| Formula | Symmetry | System | Functional | Calculated E_gap [eV] | observed |
|---|---|---|---|---|---|
| Si₃₁C₃₃ | P-43m, No. 215 | - | HSEsol | 2.1 | - |
| In₂Se₃ | P6₃mc, No. 186 | - | DFT-HSE06 | 0.7 | In2Se3 (phase not stated): band gap 1.25 eV (298 K) |
| MgAl₂GeAs₄ | Pmn2₁, No. 31 | - | DFT-HSE06 | 1.7 | - |
| orthorhombic MgGeN₂ | Pna2₁, No. 33 | - | DFT-HSE06 | 4.1 | MgGeN2 (Pna21): band gap 4.28 eV (film, optical transmittance) |
| Ti₂Ta₂Ga₅Sb₃ | P2, No. 3 | - | DFT-HSE06 | 0.0 | - |
| TiO2-OI | Pbca | - | DFT-HSE06 | 3.7 | band gap 3.0 eV (brookite) |
| BeTe | P63/mmc | - | HSE06+D3 | 0.0 | BeTe (F-43m): band gap 2.8 eV |
| GeAs2S | Pmn21 | - | DFT-HSE06 | 0.9 | - |
| Cs₂Cd₅SnSe₈ | Cc, No. 9 | - | r2SCAN+rVV10 | 1.4 | - |
| Ag₂Hg₂AsI₂Br | P-4m2, No. 115 | - | DFT-HSE06 | 1.1 | - |
| LaRh₅ | P6/mmm, No. 191 | treated as non-magnetic | DFT-r2SCAN | 0.0 | LaRh5 (P6/mmm): band gap 0 eV (a metal, no gap) |
| TiTaN3 | R-3 | - | DFT-r2SCAN | 1.4 | - |
| InSb₃O₆ | Pbca, No. 61 | - | DFT-HSE06 | 2.5 | - |
| Cs₃InBiAs | Ima2, No. 46 | - | DFT-HSE06 | 0.9 | - |
| TlInF₆ | Pmn2₁, No. 31 | - | DFT-r2SCAN | 2.7 | - |
| Hf₂Pt₂InSb | I-42d, No. 122 | - | DFT-r2SCAN | 1.0 | - |